Simulation summary

WSTe (R3m, #160), +1% biaxial strain parallel to (0001), zero out-of-plane strain by optB88-vdW (remark: without LO-TO splitting) -> highest-frequency Γ mode without LO–TO splitting 376 cm⁻¹
WO3 (P4/nmm), -4.5% biaxial strain in the (110) plane, other dimensions held by GGA-PBEsol -> total energy per atom referenced to zero strain 112.2 meV/atom, average of the two in-plane principal stresses (tension taken as positive) -33.14 GPa
WMo3Se8 (P-6m2) by rev-vdW-DF2 -> volume per atom 20.9 Å³ per atom
InAlSb2 (R-3m, #166) by WC (remark: doubtful: it includes the strain energy of another functional's geometry) -> heat of formation 0.01 eV atom⁻¹
NaAgO (F-43m, #216), biaxially strained by -1% in the (001) plane by GGA-PBEsol -> lowest optical-branch frequency at the BZ center (negative for an imaginary mode) 124.4 cm⁻¹
γ-gallium selenide, biaxially strained by +2% in the (0001) plane by PBE+D3(BJ) -> calculated band-gap energy 0.33 eV; vs observed: unstrained GaSe (R3m): band gap 2.0 eV
aluminum nitride (F-43m, #216), +1.5% strain along the [111] axis, no transverse cell relaxation by B3PW91 -> calculated minimum direct energy gap 5.707 eV; vs observed: AlN (F-43m): smallest direct gap 5.93 eV (film, spectroscopic ellipsometry)
InGaSeTe (P-3m1, #164) by r2SCAN+rVV10 -> calculated minimum direct energy gap 0.361 eV
InAlSe3 (R-3, #148) by WC -> heat of formation -0.70 eV atom⁻¹
NiIBr, two-dimensional (2D) nanosheet by r²SCAN (remark: doubtful) -> valence band maximum below the vacuum level 5.44 eV
YScGa2N4 (R-3m, #166) by PET-MAD-S 1.6 (machine-learned potential) -> lowest optical-branch frequency at the BZ center (negative for an imaginary mode) -119.0 cm⁻¹
AuSbSSe (Amm2, #38), pressurized to 2 GPa by CHGNet 0.3.0 (machine-learned potential) -> volume per atom 21.7 Å³ per atom